Simulation summary

| formula | symmetry | case | method | remark | calculated band gap [eV] | experiment |
|---|---|---|---|---|---|---|
| tungsten molybdenum nitride (WMoN2) | No. 194 | +1.6% biaxial strain in the (0001) plane, other dimensions held | rSCAN | - | 0.00 | - |
| cadmium zinc sulfide (Cd2ZnS3) | No. 119 | +1% uniaxial strain along [100] | SCAN | - | 1.65 | - |
| cesium rubidium zirconium chloride (CsRbZrCl6) | No. 216 | -1.6% uniaxial strain along [110] | PW91 | - | 3.61 | - |
| aluminum niobate (AlNbO4) | No. 30 | -2.25% biaxial strain in the (100) plane | HSE03 | - | 4.32 | - |
| indium monosulfide (InS) | - | nanosheet | HSE06@PBE | - | 2.76 | - |
| Bi1 Mn2 O6 Sb1 | No. 146 | spins alternating (0001) planes | PBE | - | 0.37 | - |
| BaNi2PAs | P4mm | spins alternating (100) planes | PBE | - | 0.00 | - |
| titanium tantalum niobium nitride (TiTaNb2N4) | No. 156 | -1.5% biaxial strain in the (0001) plane | PBEsol | - | 0.00 | - |
| C1 Hg1 Se1 Si1 | - | nanosheet, +6% biaxial strain in its plane | WC | - | 0.00 | - |
| Ge4 S1 Se3 | No. 6 | +1.2% biaxial strain in the (001) plane | LDA | - | 0.87 | GeS0.25Se0.75 (alloy, Pnma): band gap 1.27 eV (nanostructure, diffuse reflectance) |
| lead hafnium zirconium oxide (Pb3Hf2ZrO9) | No. 123 | - | LAK | - | 3.09 | - |
| wurtzite ZnSe | P63mc | - | GW (G0W0@PBE) | - | 2.40 | band gap 2.83 eV (wurtzite, 300 K) |
| 3R-WS2 | R3m | -0.8% uniaxial strain along [11-20] | HSE06@PBE | - | 1.35 | unstrained WS2 (3R, R3m): optical gap 2.07 eV |
| Pt1 S2 Se2 Sn1 | No. 6 | at 8 GPa | PBE+D3(BJ) | - | 0.00 | - |
| gold chromium ruthenium oxide (AuCr2RuO4) | No. 12 | - | HSE06 | not the ground state | 0.00 | - |
| intermetallic MnPt2Pd9 | No. 164 | on the lattice of MnPt2Ni9 | LDA | - | 0.00 | - |